Calculated properties

Task: estimate the GGA-PBEsol result for AsZrN2Cl (space group #119) (remark: doubtful).
Answer: lattice constant c 11.72 Å

Task: estimate the GGA-PBE result for Ga2CS (space group #156) ((0001) in-plane biaxial strain of +3%).
Answer: lattice constant c 6.157 Å, density 4.308 g/cm³ and strain normal to the (0001) plane -1.292 %

Task: estimate the GGA-PBEsol result for BST50 (space group #107) (uniaxial strain ε = -1% along [100]).
Answer: lattice constant c 8.000 Å, density 5.635 g/cm³, mean distance to the nearest neighbour 2.076 Å, shortest distance from Ba to its first shell of neighbours 2.755 Å, longest distance from Ba to its first shell of neighbours 2.844 Å and mean transverse strain 0.322 %

Task: estimate the rev-vdW-DF2 result for NbWTe4 (space group #187) (uniaxial strain ε = -3% along [11-20]).
Answer: lattice constant c 14.04 Å, density 8.481 g/cm³, mean distance to the nearest neighbour 2.760 Å, shortest distance from Nb to its first shell of neighbours 2.786 Å, longest distance from Nb to its first shell of neighbours 2.804 Å and mean transverse strain 0.945 %

Task: estimate the GGA-PBEsol result for In2GaScN4 (space group I-4) (+1.6% biaxial strain in the (100) plane).
Answer: lattice constant c 9.830 Å, density 5.861 g/cm³, mean distance to the nearest neighbour 2.034 Å, shortest distance from In to its first shell of neighbours 2.163 Å, longest distance from In to its first shell of neighbours 2.177 Å and strain normal to the (100) plane -2.253 %

Task: estimate the GGA-PBE result for SiC (space group P3m1) (-3% biaxial strain in the (10-10) plane).
Answer: lattice constant c 12.30 Å, density 3.318 g/cm³, mean distance to the nearest neighbour 1.859 Å, shortest distance from Si to its first shell of neighbours 1.857 Å, longest distance from Si to its first shell of neighbours 1.888 Å and strain normal to the (10-10) plane 1.097 %
In experiments on unstrained SiC (mixed 4H and 6H, P63mc), the density is 3.21 g/cm³ (ceramic, sintered with 1.5 wt% C added, about 0.6 wt% O in powder).

Task: estimate the GGA-PBEsol result for SnSi6C7 (space group #160) (uniaxial strain ε = -3% along [1-100]).
Answer: lattice constant c 54.45 Å, density 4.048 g/cm³, mean distance to the nearest neighbour 1.890 Å, shortest distance from C to its first shell of neighbours 1.839 Å, longest distance from C to its first shell of neighbours 2.036 Å and mean transverse strain 0.522 %

Task: estimate the GGA-PBE result for AgLiClBr (space group #156) ((10-10) in-plane biaxial strain of +2%).
Answer: lattice constant c 7.112 Å, density 3.568 g/cm³, mean distance to the nearest neighbour 2.536 Å, shortest distance from Li to its first shell of neighbours 2.474 Å, longest distance from Li to its first shell of neighbours 2.611 Å and strain normal to the (10-10) plane -2.619 %

Q: What does GGA-PBEsol give for PtPb4 (space group P4/nbm) (-0.75% biaxial strain in the (100) plane)?
A: The lattice constant c is 5.839 Å, the density is 12.91 g/cm³, the mean distance to the nearest neighbour is 2.891 Å, the shortest distance from Pb to its first shell of neighbours is 2.891 Å, the longest distance from Pb to its first shell of neighbours is 3.747 Å and the strain normal to the (100) plane is 0.827 %.
Experiment gives unstrained PtPb4 (P4/nbm) a = 6.666, c = 5.978 Å (powder X-ray diffraction).

Task: estimate the r²SCAN result for hP12-tungsten diboride ((10-10) in-plane biaxial strain of -1.6%).
Answer: lattice constant c 13.75 Å, density 12.72 g/cm³, mean distance to the nearest neighbour 1.921 Å, shortest distance from W to its first shell of neighbours 2.194 Å, longest distance from W to its first shell of neighbours 2.358 Å and strain normal to the (10-10) plane 0.874 %
In experiments on unstrained WB2 (P63/mmc), a = 2.983, c = 13.879 Å (X-ray diffraction). In experiments on unstrained WB2 (hexagonal), the density is 12.75 g/cm³.

Q: What does GGA-PBEsol give for PbSn4Se5 (space group I4/mmm) (+1.5% uniaxial strain along [100])?
A: The lattice constant c is 29.89 Å, the density is 6.670 g/cm³, the longest distance from Se to its first shell of neighbours is 3.047 Å and the mean transverse strain is -0.540 %.

Q: What does GGA-PBEsol give for defect chalcopyrite cadmium thioaluminate ((110) in-plane biaxial strain of +2%)?
A: The lattice constant c is 10.37 Å, the density is 3.078 g/cm³, the mean distance to the nearest neighbour is 2.307 Å, the shortest distance from Al to its first shell of neighbours is 2.271 Å, the longest distance from Al to its first shell of neighbours is 2.283 Å and the strain normal to the (110) plane is -1.214 %.
Experiment gives unstrained CdAl2S4 (CdGa2S4 type, I-4) a = 5.552, c = 10.103 Å. Experiment gives unstrained CdAl2S4 (tetragonal, I-4) a density of 3.04 g/cm³ (experimental).

Q: What does GGA-PBEsol give for Mo2CoNiSi2 (space group #166) (uniaxial strain ε = -1.5% along [11-20])?
A: The lattice constant c is 18.84 Å, the density is 7.123 g/cm³, the mean distance to the nearest neighbour is 2.381 Å, the shortest distance from Ni to its first shell of neighbours is 2.375 Å, the longest distance from Ni to its first shell of neighbours is 2.417 Å and the mean transverse strain is 0.625 %.

Task: estimate the GGA-PBEsol result for PbCdTe2 (space group R-3m) (-0.5% biaxial strain in the (11-20) plane).
Answer: lattice constant c 21.32 Å, density 8.036 g/cm³, mean distance to the nearest neighbour 3.040 Å, shortest distance from Te to its first shell of neighbours 2.991 Å, longest distance from Te to its first shell of neighbours 3.196 Å and strain normal to the (11-20) plane 0.500 %

Task: estimate the GGA-PBEsol result for HfMoN2 (space group #187) ((10-10) in-plane biaxial strain of -0.8%).
Answer: lattice constant c 5.720 Å, density 11.86 g/cm³, mean distance to the nearest neighbour 2.179 Å, shortest distance from Mo to its first shell of neighbours 2.147 Å, longest distance from Mo to its first shell of neighbours 2.156 Å and strain normal to the (10-10) plane 0.530 %

Task: estimate the GGA-PBE result for CuMnSb (space group #119) ((100) in-plane biaxial strain of +1%).
Answer: lattice constant c 6.114 Å, density 6.984 g/cm³, mean distance to the nearest neighbour 2.640 Å, shortest distance from Cu to its first shell of neighbours 2.639 Å, longest distance from Cu to its first shell of neighbours 2.655 Å and strain normal to the (100) plane -0.826 %